Simulation summary

Q: What does r2SCAN give for Ca8CoSi8F48 (No. 1)?
A: The net spin moment is 0.05 Bohr magnetons per atom.

Q: What does r2SCAN+U give for FeVMoO7 (No. 2)?
A: The average volume per atom is 14.4 Å³/atom.
When FeVMoO7 (P-1) is measured, the volume is 14.30 Å³/atom (153 K, diffraction).